formula, space group, case, method, remark, net magnetic moment [μB/atom], experimental value
MnPtSe4, C2/m, "ultrathin sheet, thickness 1 layer", r2SCAN+rVV10, not the ground state, 0.50, -
Eu2PBr, R-3m, "(10-10) surface, 6.1 Å film", HSEsol, -, 3.50, -
(100)-oriented BaVNiAs2 surface, I-4m2, t_film = 5.9 Å, DFT-r2SCAN, -, 0.34, -
FeCoNi, Pnma, -, DFT-HSE06, -, 1.81, "Fe0.3333Co0.3333Ni0.3333 (alloy, Fm-3m): saturation moment per atom 1.7 μB (5 K, SQUID magnetometry)"
Fe5Pt3Pd2, P4/mmm, "(101) surface, 10.6 Å film", DFT-r2SCAN, -, 1.82, -
(0001)-oriented NbCo2Ni surface, R-3m, t_film = 18.5 Å, DFT (LDA), -, 0.17, -
(110)-oriented CsCl-type GdAl surface, -, t_film = 7.6 Å, DFT-HSE06, -, 3.92, -
FeCo6Ni2, Immm, -, DFT-PBEsol, -, 1.49, -